PBEsol predicts that Co3InPbS2 in R-3m (-4.5% biaxial strain in the (0001) plane) has a volume of 15 Å³/atom.

rigid-ion Morse (force field) predicts that BaSrTi2O6 in Amm2 ((001) biaxial strain, ε = +3%) (remark: doubtful) has an energy relative to the unstrained cell of 22.81 meV/atom and a mean in-plane stress, positive in tension of 9.332 GPa.

PBE+D3(BJ) predicts that 1T-PtSe2 in P-3m1 has a density of states at the Fermi level of 0.258 states/eV per atom.

Measurements on ZrO2 (phase not stated) find a formation enthalpy of -1098.2 kJ/mol. RPBE gives anatase-type ZrO2 in I41/amd (remark: doubtful: it includes the strain energy of another functional's geometry) an energy of formation of -3.2 eV/atom.

LDA gives Zn2AsI in P-6m2 (at 1 GPa) a density of states at the Fermi level of 0.210 states/eV per atom and a mean Fermi velocity of 6.017 10⁵ m/s.

Experimentally, Ba2TiO4 (P21/c) has a volume of 17.61 Å³/atom (diffraction). CHGNet 0.3.0 (machine-learned potential) predicts that Ba2TiO4 in I4/mmm has a volume of 16 Å³/atom.

PBE gives V2GaN in P63/mmc (ε_[0001] = +2%, uniaxial) a mean transverse strain of -0.760 %.

In experiments on InBO3 (R-3c), the volume is 10.36 Å³/atom (296 K, diffraction). MACE-MPA-0 (machine-learned potential) gives InBO3 in Pmmn a volume of 12 Å³/atom.